1. Ir2PtNiSi4 in No. 6, (100)-plane biaxial strain: -2.4%: GGA-PBE cell volume per atom 13.9 Å³ per atom
2. anti-CdCl2-type cesium monoxide, (0001)-plane biaxial strain: -2.4%: MS2 cell volume per atom 34.2 Å³ per atom [measured: unstrained Cs2O (R-3m): volume = 33.10 Å³/atom (diffraction)]
3. Cu4NH in No. 215, (001)-plane biaxial strain: -1.2%: GGA-PBEsol cell volume per atom 10.6 Å³ per atom
4. Ge8SiC in No. 44: GGA-PBE cell volume per atom 20.9 Å³ per atom
5. Hf3PtS3Se5 in P3m1: MACE-MPA-0+D3(BJ) (machine-learned potential) cell volume per atom 22.5 Å³ per atom
6. MgHg4Se5 in I-4m2: PET-OMat-S (machine-learned potential) cell volume per atom 30.0 Å³ per atom
7. RbPbI2Br in P4/mmm: SCAN cell volume per atom 46.9 Å³ per atom
8. Al2PAs in No. 160, at 4 GPa: GGA-PBE cell volume per atom 21.1 Å³ per atom
9. HgSn3S4 in No. 166: MACE-MPA-0 (machine-learned potential) cell volume per atom 24.0 Å³ per atom
10. HgY in No. 221: GGA-PBE cell volume per atom 25.9 Å³ per atom [measured: volume = 24.92 Å³/atom (diffraction)]
11. nickel dibromide in No. 164: rev-vdW-DF2 cell volume per atom 23.2 Å³ per atom [measured: NiBr2 (R-3m): volume = 24.21 Å³/atom (diffraction)]
12. Sn2Si4C5Ge in No. 156, (10-10)-plane biaxial strain: +1.2%: SevenNet-0 (machine-learned potential) cell volume per atom 14.1 Å³ per atom